Simulation summary

NiPb2 (space group Pnnm) | AM05 | average DOS within approximately ±0.2 eV of the Fermi level 0.586 states/eV per atom
TiMo3Al2C2 (space group P3m1), ε_[0001] = -1%, uniaxial | DFT-PBEsol | E_strain 1.155 meV atom⁻¹ | uniaxial stress (+ tensile, − compressive) -2.609 GPa
ordered Si2.5Ge0.5N4 (space group Pm), (001)-plane biaxial strain: +1.5% | GFN1-xTB (tight binding) | computed smallest direct gap 3.959 eV
Li4FeF7 (space group F-43m) | DFT-r2SCAN | computed Eg 2.96 eV
tetrarooseveltite (bismuth orthoarsenate) | HSE06@PBE | computed smallest direct gap 4.422 eV
CdMnO2 (space group R-3m), (0001)-plane biaxial strain: +2.4% | AM05 | max. atomic spin moment ms 4.147 μB
WMoS4 (space group P-6m2), +0.75% biaxial strain in the (0001) plane | optB88-vdW (remark: without LO-TO splitting) | highest optical phonon frequency at Γ 448 cm^-1
PbGe9 (space group Imm2) | PET-OMAD-S (machine-learned potential) | volume 24.4 Å^3/atom
LaBiAl2O6 (space group I-42m) | DFT-PBE (remark: doubtful: it includes the strain energy of another functional's geometry) | formation energy from the elements -2.62 eV/atom
HfN (hafnium(III) nitride) (space group Fm-3m), at the lattice parameters of TiN | DFT (LDA) | total DOS at the Fermi energy 0.241 states/eV per atom | Fermi-surface average of vF 13.13 10⁵ m/s
Ga2AlP3 (space group P3m1), at the lattice parameters of Ga2AlAs3 | PBE0@PBE | computed smallest direct gap 2.259 eV
Mg4As2Se (space group P-6m2) | MACE-MPA-0 (machine-learned potential) | lowest zone-centre optic mode frequency (negative when imaginary) -30.85 cm^-1
ordered Ge0.1Si0.9 (space group R3m) | GFN1-xTB (tight binding) | mh* (harmonic average over directions) 0.289 m_e
Nd2CuO4 (neodymium copper oxide) (space group I4/mmm) | DFT-PBEsol | unit-cell parameter a 3.892 Å | unit-cell edge length c 11.75 Å | calculated density 7.765 g/cm³ | mean NN distance 2.146 Å | shortest bond length from Nd to its first coordination sphere 2.297 Å | distance from Nd to its farthest first-shell neighbor 2.595 Å [observed: a = 3.949, c = 12.187 Å (293 K, diffraction), density 7.3 g/cm³ (tetragonal)]
ordered Pd2Ge0.5Si0.5 (space group P-6) | DFT-PBEsol | volume 14.3 Å^3/atom
HfZrSnO6 (space group P3m1), at 7.5 GPa | DFT-PBE | computed Eg 2.78 eV
CuIn4GaS8 (space group F-43m) | DFT-PBE | formation energy from the elements -0.54 eV/atom
Hg4GaVO8 (space group F222), shear strain of +3.6% between the [001] and [010] directions | vdW-DF-C09 (remark: doubtful: the differences between the cells may be largely numerical noise or rounding) | mh* (harmonic average over directions) 2.570 m_e
TlF (thallium monofluoride) (space group Pm-3m) | DFT (LDA) | mh* (harmonic average over directions) 0.168 m_e
Zn3V2O8 (space group Cmce) | PBE0 | computed Eg 4.99 eV [observed: band gap 2.96 eV (powder, UV-vis absorption edge with integrating sphere)]
Al2NP (space group P3m1), (0001)-plane biaxial strain: +2% | DFT-PBEsol | volume 15.4 Å^3/atom
MgMn4O8 (space group R-3m), spins ferromagnetic | DFT-PBEsol | average DOS within approximately ±0.4 eV of the Fermi level 0.383 states/eV per atom | spin polarisation of the electronic states near the Fermi level -91.63 % | max. atomic spin moment ms 2.147 μB
Cd2B2O5 (cadmium pyroborate) (space group P-1) | DFT-PBE | volume 12.3 Å^3/atom [observed: volume 11.68 Å³/atom (293 K, diffraction)]
GaAlNP (space group P3m1) | PET-OMat-S (machine-learned potential) | incompressibility 99 GPa
SrFe2P4O14 (space group P-1), ferromagnetic | DFT-PBE | max. atomic spin moment ms 4.670 μB
ordered InGa0.5Al0.5Se3 (space group Cm) | DFT-PBE | mh* (harmonic average over directions) 0.689 m_e
hexagonal close-packed elemental magnesium | DFT-PBEsol | bulk resistivity × MFP, basal plane 9.682 10⁻¹⁶ Ω m² | ρ0 × λ (∥ c) 9.081 10⁻¹⁶ Ω m²
TiVMoSi6 (space group P2) | PET-MAD-S 1.6 (machine-learned potential) | lowest zone-centre optic mode frequency (negative when imaginary) 184.8 cm^-1
cubic strontium titanium trioxide (space group Pm-3m) | DFT-PBE (remark: doubtful: it includes the strain energy of another functional's geometry) | formation energy from the elements -3.14 eV/atom [observed: formation enthalpy -1671 kJ/mol (298 K, Kubaschewski's thermochemical tables)]
ordered CdGe0.5Si0.5O3 (space group R3) | LAK | computed Eg 2.92 eV
fluorite cadmium difluoride (space group Fm-3m) | DFT-PBE | static εr 9.5 [observed: static permittivity 8.33 (300 K, at 0.1-10 MHz)]
ordered Ta0.25Nb0.75N (space group Pmm2), ε_[010] = +3%, uniaxial | DFT-PBE | distance from Ta to its farthest first-shell neighbor 2.240 Å | mean ε_trans -0.511 %